DFT results

VMoN2 (space group P63/mmc) | PBE | V/N 9.3 Å3/atom
hcp Pd (space group P63/mmc) | BLYP | V/N 16.4 Å3/atom [experiment: Pd (Fm-3m): volume = 14.71 Å³/atom (diffraction)]
ZnMgO2 (space group P4/mmm) | PBEsol+D3(BJ) | V/N 9.3 Å3/atom
La3YZr4O14 (space group R-3m) | PBE | V/N 14.3 Å3/atom